| Crystal | Space group | Case | Theory | Remark | Result | experiment |
|---|---|---|---|---|---|---|
| Sr3CaPb12 | Im-3m | - | DFT-PBE | doubtful: the cell and its end members may not have kept one structure | energy relative to the composition-weighted average of SrPb3 and CaPb3 in their Pm-3m forms 0.31 meV atom⁻¹ | - |
| Sn2TiS6 | C2/m | 2D form, 2 ML | PET-MAD-S 1.6+D3(BJ) (machine-learned potential) | - | cleavage energy Ecl 0.4 J/m² | - |
| Ga7P6As | Cm | Al_Ga defect (site 2 of 4), substituted fraction x = 1/14 | DFT-PBE | - | cell parameter a 6.782 angstrom; lattice parameter b 27.41 angstrom; lattice parameter c 3.919 angstrom; average nearest-neighbor distance at the 4-coordinate dopant site 2.386 angstrom; atomic volume change ΔΩ/Ω0 -0.016 % | - |
| In2SiS | R3m | Vac_S^{0} defect, 28-atom supercell, referenced to the pure elements | DFT-r2SCAN | doubtful: it includes the strain energy of another functional's geometry | formation energy 2.1 eV | - |
| FeB-type titanium monosilicide | Pnma | (100)-oriented surface, film 9.8 angstroms in thickness | rVV10 | doubtful: it includes the strain energy of another functional's geometry | specific surface energy 2.5 J/m² | - |
| PbCdBr4 | P2/m | neutral Cd vacancy, 24-atom cell, from the pure elements | DFT (LDA) | - | formation energy 3.7 eV | - |
| CuTi | P4/mmm | (110)-oriented surface, film 7.4 angstroms in thickness | PET-MAD-S 1.6 (machine-learned potential) | - | specific surface energy 1.9 J/m² | - |
| PtNiSi2 | Pmn21 | (010) surface, 5.4 Å film | DFT-PBE | - | mean nearest-neighbour distance 2.346 angstrom; film thickness t from the outermost nuclear positions 4.357 angstrom; minimum nearest-neighbour distance 2.294 angstrom | - |
| Sr2MgWO6 | I4/m | (100) surface, 8.2 Å film | DFT-r2SCAN | - | EA 3.4 eV | - |
| WNbSi4 | C2/m | (100)-oriented surface, film 8.0 angstroms in thickness | DFT-PBEsol | - | specific surface energy 2.3 J/m² | - |
| CoFe4 | I4/m | (110)-oriented surface, film 8.9 angstroms in thickness | PET-OMat-S (machine-learned potential) | - | specific surface energy 2.6 J/m² | - |
| GeSn2N4 | Pm | - | SevenNet-l3i5+D3(BJ) (machine-learned potential) | - | volume per atom 15 A^3/atom | - |
| CuPt-ordered InAlP2 | R3m | neutral P-on-Al antisite, 28-atom cell | HSE06@PBE | - | calculated max. energy gap near EF 1.136 eV; calculated ε(lowest unoccupied) − ε(highest occupied) 1.136 eV | In0.5Al0.5P (zincblende random alloy, F-43m): smallest direct gap = 2.6 eV (film, low-temperature optical absorption) |
| LiGe | I41/amd | - | PET-OMat-S (machine-learned potential) | - | formation enthalpy -0.3 eV atom⁻¹ | - |
| TiHfN2O | Cc | - | DFT-PBEsol | - | CBM effective mass 1.58 m0 | - |
| PdLi | P-6m2 | - | DFT-PBE | - | DOS within ~0.2 eV of EF 0.321 states/eV per atom; average band velocity magnitude at EF 7.498 10⁵ m/s | - |
| lanthanum lutetium oxide | P3m1 | (11-20)-oriented surface, film 7.5 angstroms in thickness | revPBE | - | valence band maximum below the vacuum level 3.7 eV | - |
| CsRbSnBr6 | F-43m | (110) surface, 15.7 Å film | DFT-PBE | - | mean nearest-neighbour distance 2.899 angstrom; film thickness t from the outermost nuclear positions 15.37 angstrom; minimum nearest-neighbour distance 2.625 angstrom | - |
| trigonal tellurium | P3121 | Cu_i^{0} defect, 27-atom supercell, referenced to the pure elements | PBE+D3(BJ) | - | formation energy 1.1 eV | - |
| In3Se2S | Cm | 2D form, 1-layer | PBE+D3(BJ) | - | cleavage energy Ecl 0.3 J/m² | - |
| RbAsF6 | R-3 | (11-20) surface, 11.4 Å film | HSE06@PBE | - | EA 3.2 eV | - |
| Cu2SrSb2 | P4/nmm | Vac_Sb^{0} defect (4-fold site), 30 atoms per supercell | DFT-PBEsol | - | DOS within ~0.4 eV of EF 0.285 states/eV per atom | - |
| Sc3Y2N5 | Immm | - | PET-MAD-S 1.6 (machine-learned potential) | - | VRH shear modulus G 136.7 GPa; Young's modulus (Voigt–Reuss–Hill average) 322.2 GPa | - |
| O3-type sodium chromium disulfide | R-3m | (11-20)-oriented surface, film 8.8 angstroms in thickness | DFT-r2SCAN | - | specific surface energy 1.0 J/m² | - |